Calculated properties

Calculations on TiNb4VN6 (space group Pmm2) with LAK yield an electronic DOS in a window of about ±0.4 eV centered on the Fermi energy of 0.498 states/eV per atom.
Calculations on potassium trisulfide (space group Cmc2$_{1}$) (under biaxial strain of -3% in the (001) plane) with WC yield a V/N of 25.4 Å³/atom. Measurements on unstrained K2S3 (Cmc21) find a volume of 27.08 Å³/atom (diffraction).
With DFT-r2SCAN, we obtain for PdTe2 (space group P-3m1) (+3.6% biaxial strain in the (0001) plane) an electronic DOS in a window of about ±0.2 eV centered on the Fermi energy of 0.470 states/eV per atom, an average electron speed at the Fermi level of 6.381 10⁵ m/s, an E$_{strain}$ of 23.70 meV atom⁻¹ and a mean in-plane normal stress in the tension-positive convention of 4.108 GPa.
Calculations on a sheet of ZrS2 (-1.5% uniaxial strain along a shortest lattice vector) with WC yield a softest optical mode frequency at q = 0 (negative if unstable) of 153.3 cm^-1.
Calculations on LiSbSe$_{2}$ (space group Cm) with DFT-PBE yield a maximum zone-centre vibrational frequency of the computational cell of 225.0 cm^-1.
With DFT (LDA), we obtain for Cr$_{3}$Fe$_{3}$Ir$_{2}$ (space group P$\bar{6}$m2) a V/N of 11.2 Å³/atom.
Calculations on hcp palladium (space group P6$_{3}$/mmc) with DFT-PBE yield a softest optical mode frequency at q = 0 (negative if unstable) of 65.22 cm^-1.
Calculations on Cl$_{2}$Cs$_{2}$F$_{4}$Si (space group I4/mmm) (under biaxial strain of -1% in the (110) plane) with rSCAN yield a theoretical smallest valence-to-conduction band gap at the same k-point of 6.088 eV.
With DFT-PBE, we obtain for MoSi$_{4}$Zr (space group Cmme) a theoretical bandgap of 0.00 eV.
With MS2, we obtain for a two-dimensional crystal of BrGeN an EA of 4.89 eV.
With DFT-PBE, we obtain for ZrPdAuIn (space group P4mm) a formation energy per atom of -0.51 eV/atom.
Calculations on rock-salt germanium monoselenide (space group Fm$\bar{3}$m) with DFT (LDA) (remark: doubtful: it includes the strain energy of another functional's geometry) yield a formation energy per atom of -0.22 eV/atom. Experimentally, GeSe (Pnma) has a formation enthalpy of -50.3 kJ/mol, or -0.261 eV/atom (298.15 K, fluorine combustion calorimetry).
With DFT-PBEsol, we obtain for O$_{9}$Pb$_{3}$Sn$_{2}$Zr (space group Pmm2) (under biaxial strain of +0.5% in the (001) plane) a theoretical bandgap of 1.78 eV.
Calculations on a two-dimensional crystal of ordered W$_{0.5}$Mo$_{0.5}$Te$_{2}$ (uniaxial Δa/a$_{0}$ = +6%, with a the shortest lattice vector) with PET-OMat-S (machine-learned potential) yield an E$_{strain}$ of 26.79 meV atom⁻¹ and a uniaxial stress (tension positive) of 3.673 N/m.
With PET-MAD-S 1.6 (machine-learned potential), we obtain for potassium arsenide (space group Fm$\bar{3}$m) a softest optical mode frequency at q = 0 (negative if unstable) of 68.66 cm^-1.
With DFT-PBE, we obtain for Au$_{2}$Bi$_{5}$ (space group I4/mmm) (under 8 GPa) a theoretical bandgap of 0.00 eV.
With PBE+D3(BJ), we obtain for GeI$_{2}$LaY (space group R3m) (under biaxial strain of +2% in the (0001) plane) a strain perpendicular to the (0001) plane of -1.441 %.
Calculations on ordered Ta$_{0.5}$Nb$_{0.5}$As$_{0.5}$P$_{0.5}$ (space group Imm2) with DFT (LDA) (remark: doubtful: the k-mesh, or the interpolation on it, may be too coarse) yield an electronic DOS in a window of about ±0.2 eV centered on the Fermi energy of 0.144 states/eV per atom.
Calculations on Ge$_{2}$N$_{4}$Si (space group P2$_{1}$/m) with DFT-HSE06 yield a theoretical bandgap of 4.50 eV.
Calculations on β-tin (under biaxial strain of -1% in the (001) plane) with DFT-PBE yield a unit cell dimension a of 5.872 Å, a lattice constant c of 3.247 Å, a D$_{calc}$ of 7.042 g/cm3, an average nearest-neighbor distance of 3.046 Å, a shortest center-to-vertex distance in the Sn coordination polyhedron of 3.046 Å and a largest Sn–ligand distance in the first coordination shell of 3.247 Å. In experiments on unstrained Sn (body-centred tetragonal, I41/amd), a = 5.832, c = 3.181 Å (298 K). In experiments on unstrained Sn (β, white, I41/amd), the density is 7298 kg/m³ (298 K).
With PW91, we obtain for ScGe2TaO6 (space group Fm-3m) (at 12 GPa) a theoretical bandgap of 1.78 eV.
Calculations on AlGaNP (space group R3m) with DFT (LDA) yield a V/N of 14.8 Å³/atom.
With PET-OMat-S (machine-learned potential), we obtain for spinel CuS$_{4}$V$_{2}$ (under 1.5 GPa) a V/N of 16.9 Å³/atom.
Calculations on FeNiPt$_{2}$ (space group P4/mmm) with DFT-PBEsol (remark: not the ground state) yield an electronic DOS in a window of about ±0.2 eV centered on the Fermi energy of 0.846 states/eV per atom, an average electron speed at the Fermi level of 3.493 10⁵ m/s, a spin polarization near the Fermi level of -53.32 % and a largest local magnetic moment (spin contribution) of 3.069 μ_B.
With DFT-r2SCAN, we obtain for LuAgS2 (space group I41/amd) (-1.6% biaxial strain in the (100) plane) a reciprocal of the direction-averaged inverse hole effective mass of 0.496 m₀, an E$_{strain}$ of 4.190 meV atom⁻¹ and a mean in-plane normal stress in the tension-positive convention of -2.150 GPa.
With PBEsol+D3(BJ), we obtain for In2GaAlO6 (space group P-6m2) a theoretical bandgap of 1.53 eV.
Calculations on ordered W$_{0.25}$Mo$_{0.75}$S$_{0.25}$Se$_{1.75}$ (space group P3m1) with PBE+D3(BJ) yield a unit cell dimension a of 3.259 Å, a lattice constant c of 25.28 Å, a D$_{calc}$ of 7.542 g/cm3 and an average nearest-neighbor distance of 2.507 Å.
Calculations on fluorite-type Al$_{2}$Cu (space group Fm$\bar{3}$m) (under biaxial strain of -1% in the (001) plane) with PET-OMAD-S (machine-learned potential) yield a V/N of 15.5 Å³/atom. Experimentally, unstrained Al2Cu (I4/mcm) has a volume of 14.96 Å³/atom (diffraction).
Calculations on ordered GaTe$_{0.5}$Se$_{0.5}$ (space group R3m) (under biaxial strain of -2.25% in the (0001) plane) with PBE+D3(BJ) yield a unit cell dimension a of 3.849 Å, a lattice constant c of 24.66 Å, a D$_{calc}$ of 5.448 g/cm3, an average nearest-neighbor distance of 2.498 Å, a shortest center-to-vertex distance in the Se coordination polyhedron of 2.503 Å and a largest Se–ligand distance in the first coordination shell of 2.503 Å.
Calculations on ordered PbHf$_{0.5}$Ti$_{0.5}$O$_{3}$ (space group P4/mmm) with DFT-HSE06 yield a theoretical bandgap of 2.81 eV.
Calculations on Ag$_{2}$Sc (space group I4/mmm) with LAK yield a theoretical bandgap of 0.00 eV.
Calculations on Ge2C (space group P3m1) (at 6 GPa) with SCAN yield an electronic DOS in a window of about ±0.4 eV centered on the Fermi energy of 0.138 states/eV per atom.